DFT results

## AuAg3 [Cmmm, No. 65]
DFT-LDA results
average DOS within approximately ±0.2 eV of the Fermi level: 0.276 states/eV per atom
average Fermi velocity: 12.07 10⁵ m/s

## ZrCrTl [P63/mmc, No. 194]
DFT (PBE) results
lattice parameter a: 4.803 Å
unit-cell parameter c: 6.086 Å

## Si2CSn [Pmm2, No. 25]
PET-OMat-S (machine-learned potential) results
E_form: 0.45 eV atom⁻¹

## HgZnSiSe2S2 [P-4, No. 81], -1.5% biaxial strain in the (110) plane
PBE0 results
computed lowest direct bandgap: 3.050 eV

## paraelectric LiNbO3 [R-3c]
DFT (PBEsol) results
lowest zone-centre optic mode frequency (negative when imaginary): -199.1 cm⁻¹
average high-frequency dielectric constant: 6.400
measured: LiNbO3 (R3c): electronic permittivity = 4.5 (single crystal, at 1060 nm, square of refractive index at 1.06 um)

## CoZn5O6 [Cm, No. 8]
MACE-MPA-0 (machine-learned potential) results
remark: not the ground state
lowest zone-centre optic mode frequency (negative when imaginary): 89.76 cm⁻¹

## ErCo2Ge [Pnma, No. 62]
DFT (PBE) results
E_form: -0.40 eV atom⁻¹

## WRuIrCo [Pmmm]
r2SCAN meta-GGA results
E_form: -0.09 eV atom⁻¹

## SnSiGe2 [P-4m2, No. 115]
optB88-vdW results
remark: doubtful: differences from other cells or methods may come from unequal k-meshes, smearings or other settings
elastic constant C44: 45.97 GPa

## TiSi3O8 [Cmmm, No. 65]
r2SCANh results
computed E_gap: 3.20 eV

## Ru3Pt [Pm-3m, No. 221]
DFT (PBE) results
volume per atom: 14.3 A^3/atom

## magnesium oxide (MgO) [F-43m, No. 216]
HSE06 hybrid DFT results
computed E_gap: 5.23 eV
measured: MgO (rocksalt, Fm-3m): band gap = 7.77 eV (300 K)

## WMoSe4, sheet, +1.5% uniaxial strain in its plane, at right angles to a shortest lattice vector
DFT (PBEsol) results
energy relative to the unstrained structure: 2.404 meV/atom
2D uniaxial stress σ (positive in tension): 1.708 N/m

## Li4Sc5Cr2 [Pbam, No. 55]
DFT (PBE) results
largest local spin magnetic moment μ_spin: 2.700 μ_B

## carobbiite (potassium fluoride)
PET-OMat-S (machine-learned potential) results
volume per atom: 19.9 A^3/atom
measured: volume = 19.11 Å³/atom (diffraction)

## InGaNSb [R3m, No. 160]
DFT (PBE) results
average Fermi velocity: 5.085 10⁵ m/s

## cubic potassium borohydride [F-43m, No. 216], +2% uniaxial strain along [110]
DFT (PBE) results
calculated density: 1.176 g/cm^3
average nearest-neighbor distance: 1.495 Å
shortest B–neighbor distance in the first coordination shell: 1.230 Å
longest B–neighbour distance in the first coordination sphere: 1.231 Å
average lateral strain: -0.506 %
measured: unstrained KBH4 (cubic, F-43m): density = 1.178 g/cm³

## Ba2ZrSnO6 [Fm-3m, No. 225]
DFT (PBE) results
computed lowest direct bandgap: 3.816 eV
measured: BaZr0.5Sn0.5O3 (alloy, Pm-3m): band gap = 4.2 eV (UV-vis diffuse reflectance at room temperature)

## wurtzite zinc selenide [P63mc, No. 186]
GW (G₀W₀@PBE) results
computed lowest direct bandgap: 2.655 eV
measured: band gap = 2.8 eV (wurtzite, 0 K, direct)

## BaCaF2Cl2 [P4mm], +0.8% uniaxial strain along [001]
DFT-LDA results
energy relative to the unstrained structure: 0.146 meV/atom
uniaxial stress (+ tensile, − compressive): 0.416 GPa

## ZrReS2Te2 [P-6m2, No. 187], at 1.5 GPa
DFT-LDA results
average DOS within approximately ±0.2 eV of the Fermi level: 0.945 states/eV per atom

## InFe3O6 [R3, No. 146]
DFT (PBEsol) results
volume per atom: 10.5 A^3/atom

## Sc2InGaS6 [P-3m1]
MACE-MPA-0+D3(BJ) (machine-learned potential) results
lowest zone-centre optic mode frequency (negative when imaginary): 21.96 cm⁻¹

## Co2Cu3 [R-3m], -1.5% biaxial strain in the (0001) plane
DFT-LDA results
computed E_gap: 0.00 eV

## MoSTe [Cm, No. 8], +3% uniaxial strain along [001]
PBE+D3(BJ) results
volume per atom: 21.4 A^3/atom

## beta-indium monoselenide [P63/mmc, No. 194]
PBE+D3(BJ) results
electron effective mass m*: 0.07 m_0
measured: InSe (phase not stated): electron mass = 0.143 m_e

## Zr2CN [P4/mmm, No. 123], +2.4% biaxial strain in the (001) plane
SevenNet-l3i5 (machine-learned potential) results
energy relative to the unstrained structure: 20.59 meV/atom
direction-averaged in-plane stress σip (positive for tension): 10.14 GPa

## Ag3Cu3Sn2 [Pmm2, No. 25], -0.75% biaxial strain in the (100) plane
DFT (PBEsol) results
volume per atom: 16.2 A^3/atom

## SnGe3Se4 [P-1, No. 2]
rev-vdW-DF2 results
calculated density: 5.521 g/cm^3
average nearest-neighbor distance: 2.618 Å
lattice parameter a: 5.946 Å
b-axis length: 5.949 Å
unit-cell parameter c: 11.81 Å

## Sr3Hg [Fm-3m, No. 225]
PBE+D3 results
average DOS within approximately ±0.2 eV of the Fermi level: 0.856 states/eV per atom
average Fermi velocity: 3.141 10⁵ m/s

## HgSO4 [Pmn21]
r2SCAN meta-GGA results
lattice parameter a: 6.628 Å
b-axis length: 4.796 Å
unit-cell parameter c: 4.849 Å
calculated density: 6.392 g/cm^3
average nearest-neighbor distance: 1.611 Å
measured: a = 6.581, b = 4.785, c = 4.821 Å (diffraction, on the paper's own axes), density = 6.47 g/cm³ (orthorhombic, 298 K)

## RuNi3Ge4 [Pm]
DFT (PBEsol) results
lattice parameter a: 5.565 Å
b-axis length: 3.181 Å
unit-cell parameter c: 6.103 Å
calculated density: 8.726 g/cm^3
average nearest-neighbor distance: 2.361 Å
conventional unit-cell parameter β: 90.20 degrees